DFT results

- ordered Sn$_{0.25}$Ge$_{0.75}$O$_{2}$ (space group Cmmm, no. 65): r2SCAN bulk modulus B 237 GPa
- K$_{2}$O$_{5}$Ti$_{2}$ (001) (space group C2/m, no. 12): r2SCAN γ$_{surf}$ 0.37 J/m2
- FeNbO$_{8}$Ti$_{2}$ (space group C2/m, no. 12): r2SCAN+U atomic volume 10.8 Å3/atom
- BiNd$_{2}$O (space group P4/nmm, no. 129): r2SCAN formation energy -2.14 eV per atom
- Ir$_{2}$TiZn (space group Fm$\bar{3}$m, no. 225): r2SCAN, with independent particles film extinction coefficient at 193 nm 2.39, real part of the film's complex refractive index at 193 nm 1.26, thickness needed to block 193 nm light to OD 3 46 nm
- AlNiSc$_{2}$ (space group Fm$\bar{3}$m, no. 225): r2SCAN calculated density 4.12 g cm⁻³, energy relative to competing phases 107 meV/atom, atomisation energy per atom 4.49 eV per atom, DOS at the Fermi level 0.54 per eV per atom
- LiAgV2Te3 (space group P63mc), temperature: 300: r2SCAN proportion of heat-carrying phonon scattering due to four-phonon interactions in an r2SCAN BTE calculation at 300 K 10.5 %, cutoff MFP giving half of the total lattice thermal conductivity at 300 K by the BTE with the r2SCAN meta-GGA 31.1 nm
- Ag$_{2}$HgSSnTe$_{3}$ (space group Cm, no. 8): r2SCAN+rVV10 total magnetic moment per atom 0.00 Bohr magnetons per atom
- B$_{2}$CaO$_{4}$ (space group Pbcn, no. 60): HSE06 theoretical minimum direct band gap 7.38 eV
- CaPt6O8 (space group Pm-3), (110) surface: r2SCAN γ$_{surf}$ 1.80 J/m2
- NV$_{3}$ (space group Cmc2$_{1}$, no. 36): r2SCAN (remark: the magnetic order is undecided) maximum on-site magnetic moment 0.31 μ_B, magnetization 0.08 T, magnitude of the spin polarization at the Fermi level 14 %, magnetic energy difference ΔE = E$_{other}$ − E$_{FM}$ (lowest-energy other order) -1 meV per magnetic atom
- cubic O$_{2}$Sn (space group Pa$\bar{3}$, no. 205): G0W0 from r2SCAN (with r2SCAN's spin-orbit coupling added) theoretical smallest direct gap from G0W0 with spin-orbit coupling 3.01 eV, smallest vertical gap minus band gap by single-shot GW including spin-orbit effects 0.10 eV
- O$_{8}$W$_{2}$Zr (space group C2/c, no. 15): HSE06 atomic volume 13.1 Å3/atom [experiment: O8W2Zr (P213): volume 17.44 Å³/atom (diffraction)]
- Ge$_{3}$NaP$_{3}$ (space group Pmc2$_{1}$, no. 26): HSE06 theoretical bandgap 2.01 eV [experiment: band gap 2.06 eV (powder, diffuse reflectance)]
- O$_{13}$Si$_{2}$W$_{3}$ (space group R$\bar{3}$, no. 148): r2SCAN bulk modulus B 46 GPa
- Na2Pb2Te3 (space group R-3m): r2SCAN+rVV10 shear modulus G 17 GPa, Young's modulus E 43 GPa
- Lu$_{2}$O$_{7}$Pb$_{4}$ (space group P2$_{1}$, no. 4): r2SCAN with independent particles and HSE06's gap, at 589 nm Δn at 589 nm (for hν < direct E$_{g}$) 0.040, index of refraction at λ = 589 nm (if hν is below the direct bandgap) 2.34
- IrLiSiTi (space group F$\bar{4}$3m, no. 216), temperature: 900, bands: hse06, carriers: holes, doping: 19: AMSET without the carriers' screening of phonons (r2SCAN's bands fitted to HSE06's, with spin-orbit coupling) μ$_{h}$ (AMSET, 900 K) 10 cm²/(V s), AMSET hole mobility along the second-best axis at 900 K 10 cm²/(V s), relative contribution of polar optical phonons to hole scattering in the pure crystal at 900 K 94 %, inverse hole lifetime due to polar phonons in the impurity-free crystal at 900 K 129.8 per ps, hole drift mobility μ computed using AMSET at a carrier density of 10¹⁹ cm⁻³ and 900 K 10 cm²/(V s), electrical conductivity σ computed with AMSET for 10¹⁹ cm⁻³ hole doping at 900 K 16 S/cm
- Ni$_{3}$Zn (space group Pm$\bar{3}$m, no. 221): r2SCAN α$_{V}$/3 at 300 K (r2SCAN, full QHA) 13.2 ppm/°C, proportion of the positive part of the thermal expansion coefficient α at 300 K cancelled by phonons with Grüneisen parameter γ < 0, from the r2SCAN functional 0.00 %, product of the modulus of elasticity E and the squared mean coefficient of linear thermal expansion at 300 K from r²SCAN 31.0 J/(m³ K²)
- Al$_{2}$BeSe$_{4}$ (space group Fd$\bar{3}$m, no. 227): HSE06 theoretical bandgap 2.19 eV
- BiSe$_{2}$Tl (space group R$\bar{3}$m, no. 166): r2SCAN+rVV10 calculated density 8.05 g cm⁻³, energy relative to competing phases -48 meV/atom, atomisation energy per atom 3.08 eV per atom
- PSn (space group R$\bar{3}$m, no. 166): r2SCAN atomic volume 23.2 Å3/atom
- Ti5ON4 (space group R-3m), spin-orbit: if heavy: linear response in r2SCAN electron-phonon coupling constant λ 1.29
- Cs$_{2}$O$_{3}$Pb$_{2}$ (space group R$\bar{3}$m, no. 166): HSE06 theoretical minimum direct band gap 2.09 eV, theoretical band gap with SOC 1.56 eV, calculated density 6.23 g cm⁻³, energy relative to competing phases 13 meV/atom
- Lu$_{2}$S$_{5}$Sc$_{4}$Si (131) (space group C2/m, no. 12): r2SCAN WF 2.86 eV
- As$_{2}$Nb$_{3}$Te (space group P$\bar{6}$m2, no. 187): r2SCAN atomic volume 18.9 Å3/atom
- Cd2InAsS2 (space group Pmn21), (130) surface: r2SCAN γ$_{surf}$ 0.64 J/m2
- hexagonal Laves phase Os$_{2}$Pr: r2SCAN shear modulus G 38 GPa, Young's modulus E 106 GPa
- Ag3SO4 (space group P-3m1): r2SCAN total magnetic moment per atom 0.00 Bohr magnetons per atom
- TiTaS4 (space group P2/m), start: r²SCAN: G0W0 from r2SCAN G0W0 quasiparticle lifetime of electrons 2 eV above the Fermi level 1.7 fs, G0W0 electron inelastic mean free path at 2 eV 0.3 nm, G0W0 hole lifetime at 2 eV 6.9 fs, inelastic mean free path (IMFP) of 2 eV holes from G₀W₀ 3.1 nm, G0W0 electron inelastic mean free path at 5 eV 0.7 nm
- Ga$_{2}$InP$_{3}$ (space group Imm2, no. 44): r2SCAN+rVV10 calculated density 4.42 g cm⁻³, energy relative to competing phases 15 meV/atom, atomisation energy per atom 3.67 eV per atom
- YSbTe (space group P4/nmm): r2SCAN+rVV10 shear modulus G 33 GPa, Young's modulus E 84 GPa